Calculated properties

## CuMnSb (I$\bar{4}$m2)
r²SCAN results
DOS within ~0.4 eV of E$_{F}$: 0.182 states/eV per atom
highest spin magnetic moment among all atomic sites: 4.105 μB
lab value: CuMnSb (cubic half-Heusler, F-43m): ordered moment 3.9 μB (for Mn)

## SnSTe, freestanding sheet
RPBE+D3 results
DOS within ~0.4 eV of E$_{F}$: 0.229 states/eV per atom

## RuRh2Co3 (P3m1)
DFT-LDA results
DOS within ~0.4 eV of E$_{F}$: 1.203 states/eV per atom
spin polarisation near the Fermi level: -15.19 %
highest spin magnetic moment among all atomic sites: 1.800 μB

## BaNiS$_{2}$ (P4/nmm), Fe substitutional on Ni, 12.5% Fe
GGA-PBEsol results
DOS within ~0.4 eV of E$_{F}$: 0.526 states/eV per atom
spin polarisation near the Fermi level: -1.63 %
total spin magnetic moment of the cell: 1.211 μB
highest spin magnetic moment among all atomic sites: 2.135 μB

## ordered Zr$_{0.5}$Ti$_{0.5}$N (P3m1), W substitutional on Zr, 1 in 9
GGA-PBEsol results
DOS within ~0.4 eV of E$_{F}$: 0.332 states/eV per atom

## HfCr$_{2}$ (P6$_{3}$/mmc)
r²SCAN+rVV10 results
DOS within ~0.4 eV of E$_{F}$: 0.744 states/eV per atom

## YPtIn (P31m), neutral vacancy on the Pt sublattice (next to 6 In and 3 Y), 27-atom cell
r²SCAN results
DOS within ~0.4 eV of E$_{F}$: 0.539 states/eV per atom

## LaPd2Sb2 (P4/nmm), Ge substituting for Sb (5-fold site), 6.25% Ge
GGA-PBEsol results
DOS within ~0.4 eV of E$_{F}$: 0.415 states/eV per atom

## vanadium(IV) selenide, freestanding sheet
GGA-PBE results
DOS within ~0.4 eV of E$_{F}$: 0.595 states/eV per atom
spin polarisation near the Fermi level: 7.50 %
highest spin magnetic moment among all atomic sites: 0.682 μB

## TaNb$_{2}$V$_{3}$N$_{6}$ (P$\bar{6}$m2)
r²SCAN results
DOS within ~0.4 eV of E$_{F}$: 0.148 states/eV per atom

## diamond-cubic germanium (Fd$\bar{3}$m), substitutional Sb, 1 in 32
GGA-PBE results
DOS within ~0.4 eV of E$_{F}$: 0.135 states/eV per atom

## orthorhombic tungsten telluride, I substitutional on Te (site 1 of 4), 6.25% I
PBE+D3(BJ) results
DOS within ~0.4 eV of E$_{F}$: 0.281 states/eV per atom

## HfSSe (P-6m2), neutral Hf vacancy (next to 6 Se), 24-atom cell
SCAN results
DOS within ~0.4 eV of E$_{F}$: 0.268 states/eV per atom

## GST-124 (R$\bar{3}$m), neutral antisite Ge on the Sb sublattice, 28-atom cell
r²SCAN results
remark: doubtful: the average over energy may be far from the value at the Fermi level itself, and can even change the other way
DOS within ~0.4 eV of E$_{F}$: 0.388 states/eV per atom

## ordered Al$_{0.25}$Ga$_{0.75}$As (Pm$\bar{3}$m), neutral vacancy on the Ga sublattice, 32-atom cell
GGA-PBE results
DOS within ~0.4 eV of E$_{F}$: 0.516 states/eV per atom

## TaSTe (I-4m2), neutral Ta interstitial, 24-atom cell
GGA-PBE results
DOS within ~0.4 eV of E$_{F}$: 0.462 states/eV per atom

## ZrSeTe (P3m1), neutral native Se interstitial, 27-atom cell
rSCAN results
DOS within ~0.4 eV of E$_{F}$: 0.324 states/eV per atom

## rutile VO2 (P42/mnm)
GGA-PBEsol results
DOS within ~0.4 eV of E$_{F}$: 0.539 states/eV per atom
spin polarisation near the Fermi level: 71.25 %
highest spin magnetic moment among all atomic sites: 1.013 μB

## ThFe$_{2}$CSi (Cmcm), neutral vacancy on the Si sublattice, 30-atom cell
GGA-PBEsol results
remark: doubtful
DOS within ~0.4 eV of E$_{F}$: 0.789 states/eV per atom
spin polarisation near the Fermi level: -5.61 %
total spin magnetic moment of the cell: 3.5 μB
highest spin magnetic moment among all atomic sites: 1.066 μB

## orthorhombic OsB2 (Pmmn), neutral H interstitial, 24-atom cell
r²SCAN results
DOS within ~0.4 eV of E$_{F}$: 0.213 states/eV per atom

## CoNiSi$_{4}$ (P4/mmm), neutral vacancy on the Co sublattice, 24-atom cell
GGA-PBE results
DOS within ~0.4 eV of E$_{F}$: 0.244 states/eV per atom

## TiMo$_{3}$Te$_{8}$ (Pm), Bi substitutional on Te (site 3 of 8), 6.25% Bi
PBE+D3(BJ) results
DOS within ~0.4 eV of E$_{F}$: 0.484 states/eV per atom

## B20 NiSi (P213)
GGA-PBEsol results
DOS within ~0.4 eV of E$_{F}$: 0.358 states/eV per atom

## ordered SnSi$_{1.5}$Ge$_{0.5}$C$_{2}$ (Cm), neutral Kr interstitial defect, 30-atom cell
r²SCAN results
DOS within ~0.4 eV of E$_{F}$: 0.105 states/eV per atom